DFT-r2SCAN predicts that ScHf₂TiN₄ (P2/m, #10) has a second-order elastic constant C11 of 466 GPa, a second-order elastic constant C12 of 118 GPa, a second-order elastic constant C13 of 120 GPa, a second-order elastic constant C22 of 480 GPa, a second-order elastic constant C23 of 134 GPa and a second-order elastic constant C33 of 461 GPa.
r2SCAN+rVV10 predicts that Y₂CoC (Immm, #71) has a second-order elastic constant C11 of 152 GPa, a second-order elastic constant C12 of 33.3 GPa, a second-order elastic constant C13 of 45.6 GPa, a second-order elastic constant C22 of 232 GPa, a second-order elastic constant C23 of 26.5 GPa and a second-order elastic constant C33 of 85.6 GPa.
DFT-r2SCAN predicts that Ti₂ON (P4/mmm, #123) has an absorption cross section per particle volume (C_abs/V) for a small sphere immersed in water, 400 to 700 nm of 47 μm²/μm³ and an absorption cross section per particle volume (C_abs/V) for a small sphere immersed in water, 700 to 1350 nm of 1.4 μm²/μm³.
DFT-r2SCAN gives Ba₄CuGa₄ (P4₂/nmc, #137) a mean Bader atomic volume of barium of 33.8 Å³, a mean Bader atomic volume of copper of 19.8 Å³ and a mean Bader atomic volume of gallium of 33.3 Å³.
DFT-r2SCAN predicts that CuAg₅Ga₄ (C2/m, #12) has a worst-axis resistivity scaling figure of merit ρ0 × λ of 21.2 ×10⁻¹⁶ Ω m².
DFT-r2SCAN gives Sr2AuAl3 (Fmmm) an unscreened intraband plasma energy of 3.76 eV, a lowest principal unscreened plasma frequency of 2.96 eV, a lowest plasmon energy ħω_pl of 2.57 eV, a width of the transparent window on the high-energy side of the plasmon of 0.00 eV, a localised surface plasmon Q factor (−ε1/ε2) for 633 nm light of 1.5 and a solar absorptance of an opaque sample of 36 %.
DFT-r2SCAN predicts that Mo3S3Br (R-3) has an absorption cross section per particle volume (C_abs/V) for a small sphere immersed in water, 400 to 700 nm of 8.5 μm²/μm³ and an absorption cross section per particle volume (C_abs/V) for a small sphere immersed in water, 700 to 1350 nm of 2.2 μm²/μm³.
DFT-r2SCAN gives Sc₆IrSn₂ (P-62m, #189) a CIELAB lightness of 70, an a* coordinate in CIELAB color space of -2, a CIELAB yellow-blue coordinate b* of 1 and a chroma C* of 2.
Measurements on Co2Sn (P63/mmc) find a saturation moment per atom of 0.2667 μB (polycrystal, 10 K, magnetometry). DFT-r2SCAN predicts that Co2Sn (Pnma) has a total magnetic moment per atom of 0.0 μB per atom.
DFT-r2SCAN predicts that HoAgSn (P6₃mc, #186) has a modulus of elasticity in shear of 46.1 GPa, a Young modulus of 116 GPa, a Poisson's ratio (μ) of 0.26, a density ρ of 9.27 g/cm³, a bulk modulus B of 78.8 GPa and a universal elastic anisotropy index of 0.19.
r2SCAN+U predicts that TlMgCrF₆ (Ima2, #46) has a ΔE to next VB (same spin) of 0.09 eV.
r2SCAN+rVV10 gives BaGeTe₃ (C2/m, #12) an electron effective mass at 19° from the normal to the bc plane of 0.40 mₑ, a me* at 19° from c of 0.71 mₑ and an electron mass parallel to the b-axis of 0.75 mₑ.
DFT-r2SCAN predicts that K2Cu3As4O12 (C2/m) has a total magnetic moment per atom of 0.0 μB per atom.
DFT-r2SCAN gives ZrNi5 (Cmmm) a shortest Ni–Ni distance of 2.43 angstrom and a first-neighbor distance r(Zr–Ni) of 2.59 angstrom.
r2SCAN+rVV10 gives La₈P₃OSe₄ (R-3m, #166) a real part ε1 of the complex permittivity for 633 nm light of 2.4 and an optical dielectric constant (imaginary part, 633 nm) of 1.5.
r2SCAN+rVV10 predicts that C₄H₆ClLiO₆ (P-1, #2) has a second-order elastic constant C24 of -0.8 GPa, a second-order elastic constant C25 of -1.3 GPa, a second-order elastic constant C26 of 3.4 GPa, a second-order elastic constant C34 of 1.9 GPa, a second-order elastic constant C35 of 5.8 GPa and a second-order elastic constant C36 of 1.9 GPa.